Q: What does r²SCAN give for Sr2FeTiO6 (space group Fm-3m)?
A: The width of the transparency window above the lowest plasmon is 0.47 eV, the CIELAB chroma C*_ab is 14, the L* is 53, the CIELAB red–green component is -2, the CIE b* is -14 and the minimum plasma frequency over polarization directions is 2.63 eV.

Q: What does r2SCAN+U give for monoclinic Cu4 K1 O4 Tl3 (space group C2)?
A: The K_0 is 28 GPa.

Task: estimate the anisotropic Eliashberg theory in r2SCAN result for tetragonal N3 Y1 Zr2 (space group I4/mmm) (spin-orbit: if heavy).
Answer: anisotropic Migdal–Eliashberg critical temperature T_c (r²SCAN, SOC-corrected where applicable) 13.4 K

Q: What does r²SCAN give for the (001) surface of Ag2Be17S18 (space group P-4m2)?
A: The surface energy per unit area is 0.79 J m-2.

Q: What does PBEsol give for hexagonal Cl6 K2 Th1 (space group P-62m)?
A: The net magnetization is 0.00 μ_B/atom.

Q: What does PBEsol give for monoclinic Al1 N1 Si2 Zr5 (space group C2/c)?
A: The smallest principal value of the phonon-limited resistivity tensor at 300 K is 89.69 μΩ·cm, the resistivity anisotropy ρ_max/ρ_min is 1.89, the phonon contribution to the electrical resistivity at 77 K (Ziman formula) is 17.67 μΩ·cm, the temperature coefficient of the phonon-limited resistivity at 300 K is 0.371 % per K, the Drude relaxation time at 300 K is 9.1 fs and the DFT-PBEsol intraband plasma frequency is 2.16 eV.

Q: What does r²SCAN give for orthorhombic Lu1 O4 P1 (space group Cmcm)?
A: The formation energy from the elements is -3.22 eV per atom.
When Lu1 O4 P1 (I41/amd) is measured, the formation enthalpy is -1956 kJ/mol (powder, 298.15 K, oxide-melt solution calorimetry).

Task: estimate the HSE06 result for orthorhombic F5 K1 Ni1 (space group P2₁2₁2₁).
Answer: calculated band gap 3.51 eV

Task: estimate the HSE06 result for monoclinic Ag1 Bi2 Cu3 O7 (space group P2/m) (remark: the magnetic order is undecided).
Answer: net magnetization 0.05 μ_B/atom

Q: What does r²SCAN give for PtBe (space group P213)?
A: The calculated band gap is 0.00 eV.

Q: What does r²SCAN give for trigonal Mg3 Mn2 Mo7 N14 O1 Zn3 (space group P3m1)?
A: The calculated band gap is 0.79 eV.

Task: estimate the r²SCAN result for hexagonal Cd1 Dy1 Ga1 (space group P-62m) (remark: 4f moments left out).
Answer: net magnetization 0.00 μ_B/atom

Q: What does PBE0 give for cubic Ba1 O6 Sn1 Sr1 Ti1 (space group F-43m)?
A: The optical permittivity ε_opt is 4.34, the minimum optical phonon frequency at q = 0 is -26 1/cm and the wavenumber of the highest vibrational mode at the Brillouin zone center with TO–LO splitting is 812 1/cm.

Q: What does r²SCAN give for Mg3N2 (space group R3m)?
A: The mean atomic volume is 12.6 Å³/atom.

Task: estimate the r²SCAN result for Cu2SiTe2Se (space group Cmc21).
Answer: lattice thermal conductivity along the a axis at 300 K from the Boltzmann transport equation with r2SCAN 4.93 W/mK, lattice contribution to the thermal conductivity along b at 300 K (Boltzmann transport, r2SCAN meta-GGA) 4.82 W/mK, phonon thermal conductivity along the c axis at 300 K from r2SCAN Boltzmann transport calculations 5.17 W/mK, phonon MFP at 50% of cumulative κ_L at 300 K from the Boltzmann transport equation with r2SCAN 119.1 nm, κ_L (avg., isotopically pure, 300 K, r2SCAN-BTE) 5.06 W/mK and r2SCAN BTE 4ph share of heat-carrying phonon scattering at T = 300 K 12.8 %

Task: estimate the r²SCAN result for AlSnPO6 (space group P312).
Answer: calculated band gap 3.14 eV

Q: What does HSE06 give for orthorhombic Ge1 Se1 Te1 (space group I2₁2₁2₁)?
A: The calculated E_g^dir is 1.45 eV.

Q: What does r2SCANh give for SrLaNiO4 (space group I4mm) (remark: the magnetic order is undecided)?
A: The largest atomic magnetic moment is 1.35 μ_B, the magnetisation μ_0M is 0.00 T and the energy advantage of parallel spin alignment over the best alternative arrangement is -5 meV per magnetic atom.

Task: estimate the r²SCAN result for a (110)-oriented cubic Mg1 Pd2 Sn1 surface (space group Fm-3m).
Answer: surface energy per unit area 0.99 J m-2

Q: What does rev-vdW-DF2 give for orthorhombic Bi1 C4 F3 O12 Rb4 S1 Sr3 (space group Pmm2)?
A: The formation energy from the elements is -2.23 eV per atom.

Q: What does r2SCAN+rVV10 give for triclinic Cd2 Cu2 Hg2 In2 S9 Sn1 (space group P1)?
A: The net magnetization is 0.00 μ_B/atom.

Task: estimate the r²SCAN result for sodalite-type SrB₃C₃.
Answer: electrical resistivity of a square nanowire 8 nm wide at 300 K (r2SCAN) 62.6 μΩ·cm

Q: What does HSE06+D3 give for trigonal Ag1 Ga1 P2 Se6 (space group P-31c)?
A: The net magnetization is 0.00 μ_B/atom.

Task: estimate the r2SCANh result for cubic K₃Sb.
Answer: calculated band gap 1.71 eV
Experiment gives it a band gap of 1.4 eV (cubic, p-type photocathode).

Task: estimate the r2SCAN+rVV10 result for orthorhombic Ba2 Bi2 Ga1 P2 (space group Cccm).
Answer: calculated band gap 0.00 eV

Task: estimate the r2SCAN+rVV10 result for cubic Po1 Zn1 (space group F-43m).
Answer: formation energy from the elements -0.27 eV per atom

Task: estimate the r2SCAN+D4 result for trigonal C3 Cl2 Hf4 (space group P-3m1).
Answer: K_0 76 GPa

Task: estimate the r²SCAN result for a (010)-oriented orthorhombic B6 K3 Nb2 O18 Ta1 surface (space group Pmn2₁) (another termination).
Answer: surface energy per unit area 0.54 J m-2

Q: What does r²SCAN give for YWB4 (space group Pbam)?
A: The elastic shear modulus is 204 GPa and the modulus of elasticity is 472 GPa.

Q: What does HSE06 give for triclinic Mg2 O6 Sb1 Tl1 (space group P-1)?
A: The calculated E_g^dir is 2.82 eV.

Q: What does r²SCAN give for orthorhombic K3 Na1 O1 (space group Cmcm)?
A: The ρ is 1.21 g/cm3 and the cohesion energy is 1.98 eV per atom.

Task: estimate the r²SCAN result for Fe3AlTe2 (space group P63/mmc).
Answer: ρ 6.02 g/cm3, energy above the lowest-energy combination of other phases 143 meV atom⁻¹, cohesion energy 3.80 eV per atom and DOS at the Fermi level 0.65 per eV per atom